Calculated properties

crystal	symmetry	case	expt.	functional	remark	result
Cd4SSeTe2	I-42m	-	-	MACE-MPA-0 (machine-learned potential)	-	shear modulus (Hill average) 13.59 GPa; Young's modulus (Hill average) 36.51 GPa; elastic constant C11 49.17 GPa; elastic constant C12 34.27 GPa; elastic constant C13 33.61 GPa; elastic constant C33 49.38 GPa
CaAl2S4	R-3m	+3% shear strain between [1-100] and [0001]	-	PBEsol+D3(BJ)	without LO-TO splitting	top optical phonon 596 cm-1
CO2	Cc	-	CO2 (Pa-3): static permittivity = 2.12 (polycrystal, 96% dense, time-domain reflectometry)	r2SCAN	-	static permittivity 6.9
Cu3S3SeTa	R3m	-	-	PBEsol	-	static permittivity 7.0
Ca2MoInN	P4/mmm	-	-	r2SCAN	-	volume 20.3 Å³/atom
Al4Mo2Y	I4/mmm	-	-	MACE-MPA-0 (machine-learned potential)	without LO-TO splitting	top optical phonon 304 cm-1
In4LaY	F-43m	-	-	PBEsol	-	density of states within about 0.2 eV of the Fermi level 0.579 states/eV per atom; shear modulus (Hill average) 35.02 GPa; Young's modulus (Hill average) 89.08 GPa; elastic constant C11 115.6 GPa; elastic constant C12 39.82 GPa; elastic constant C44 33.23 GPa
AsBe4K4P3	Imm2	-	-	SOGGA11	-	computed smallest direct gap 0.944 eV
CdGaInS2Te2	P1	-	-	PET-MAD-S 1.6 (machine-learned potential)	-	lowest optical phonon at the zone centre (negative if imaginary) 58.91 cm⁻¹
AlRu2	P-3m1	keeping the Cu2Al lattice	-	LDA	-	computed band gap 0.00 eV
CoSiY	P4/nmm	-	-	r2SCAN	-	density of states within about 0.2 eV of the Fermi level 0.510 states/eV per atom; spin polarisation near the Fermi level 15.54 %; largest spin moment on one atom 0.099 μB
ClF2Rb	R-3m	-	-	LDA	-	mean electron mass 1.32 m_e